First-principles data

We ran PBE+U on Rb4Cu3FeF12 (Amm2) and found that its magnetic moment is 0.20 μ_B/atom.
As measured, O2Sn (P42/mnm) has a band gap of 3.5 eV (rutile). We ran AM05 on rutile O2Sn and found that its calculated VBM–CBM gap is 0.31 eV.
We ran PBEsol on InGaN2 (P-4m2) (remark: without LO-TO splitting) and found that its top zone-centre optical mode is 611 cm⁻¹.
In experiments on Nb2O5 (phase not stated), the formation enthalpy is -1940 kJ/mol (298 K). When tetragonal Nb2O5 (I4/mmm) is calculated with PBE, the formation energy per atom is -2.59 eV per atom.
Experimentally, HNaO (P21/m) has a volume of 10.98 Å³/atom (diffraction). When orthorhombic HNaO is calculated with PBE, the cell volume per atom is 11.2 Å^3/atom.
We ran MACE-MPA-0 (machine-learned potential) on orthorhombic ScSi2Yb (Amm2) (under biaxial strain of +1.5% in the (100) plane) and found that its E_strain is 3.949 meV per atom and its ⟨σ_∥⟩ (tension positive) is 2.023 GPa.
When tetragonal Ba2O3 (I41md) is calculated with PBE+D3, the formation energy per atom is -2.13 eV per atom.
We ran r2SCAN on orthorhombic C3Ta2V (Immm) (under biaxial strain of +2.4% in the (001) plane) and found that its electronic DOS in a window of about ±0.2 eV centered on the Fermi energy is 0.462 states/eV per atom, its E_strain is 24.70 meV per atom and its ⟨σ_∥⟩ (tension positive) is 15.06 GPa.
We ran LDA on orthorhombic Ag3Cu3Sn2 (Pmm2) (+2.25% shear, axes [010] and [100]) and found that its electronic DOS in a window of about ±0.2 eV centered on the Fermi energy is 0.282 states/eV per atom.
When cubic AsCuLi2 (Fm-3m) is calculated with SevenNet-0 (machine-learned potential), the formation energy per atom is -0.35 eV per atom.
When monoclinic Ge2PdSi2Zr (C2) is calculated with MACE-MPA-0 (machine-learned potential), the cell volume per atom is 16.8 Å^3/atom.
We ran PET-OMat-S (machine-learned potential) on monoclinic CuO4Zn3 (C2/m) (under biaxial strain of -0.5% in the (001) plane) and found that its cell volume per atom is 10.3 Å^3/atom.
We ran r2SCAN on cubic CGaLi (F-43m) and found that its cell volume per atom is 10.1 Å^3/atom.
When NiCoB2 (Pmn21) is calculated with PBE, the density is 7.287 g/cm³, the mean nearest-neighbour (NN) spacing is 1.955 Å, the cell parameter a is 2.987 Å, the b lattice parameter is 5.426 Å, the unit cell dimension c is 3.916 Å and the mean distance between the nickel site and the 7 closest atoms is 2.165 Å.
We ran MACE-MPA-0 (machine-learned potential) on trigonal MgS3Zn2 (P3m1) and found that its K_0 is 65 GPa.
When δ-HfN is calculated with WC, the electronic DOS in a window of about ±0.2 eV centered on the Fermi energy is 0.313 states/eV per atom and the average electron speed at the Fermi level is 10.70 10⁵ m/s.
In the lab, O2Ti (phase not stated) shows a band gap of 3.2 eV. When cubic O2Ti (Fd-3m) is calculated with r2SCAN0, the calculated VBM–CBM gap is 5.89 eV.
Measurements on Fe3Pd (Pm-3m) find a volume of 13.91 Å³/atom (diffraction). We ran SCAN on L12 Fe3Pd (Pm-3m) (no spin) and found that its cell volume per atom is 11.1 Å^3/atom.
Measurements on NiSi (Pnma) find a volume of 12.10 Å³/atom (diffraction). We ran PET-OMat-S (machine-learned potential) on tetragonal NiSi (P4/mmm) and found that its cell volume per atom is 11.2 Å^3/atom.
We ran PET-OMAD-S (machine-learned potential) on rhombohedral ordered Mg0.5Zn0.5O (R3m) (under biaxial strain of +2.4% in the (0001) plane) and found that its cell volume per atom is 12.2 Å^3/atom.
When orthorhombic ordered W0.5Mo0.5S0.5Se1.5 (Pmn21) (under biaxial strain of +1% in the (010) plane) is calculated with PET-MAD-S 1.6+D3(BJ) (machine-learned potential), the cell volume per atom is 20.4 Å^3/atom.
As measured, unstrained AlCu (C2/m) has a volume of 14.03 Å³/atom (diffraction). When hexagonal AlCu (P-6m2) (uniaxially strained by -0.75% along [0001]) is calculated with LDA, the cell volume per atom is 12.8 Å^3/atom.
We ran PBE on orthorhombic ordered NbW0.5Mo0.5 (Pmm2) and found that its electronic DOS in a window of about ±0.2 eV centered on the Fermi energy is 0.624 states/eV per atom.
We ran PET-OMat-S (machine-learned potential) on monoclinic Hf3N6Ti2W (Pm) and found that its lowest ω_opt(Γ) (< 0 if imaginary) is 90.25 cm⁻¹.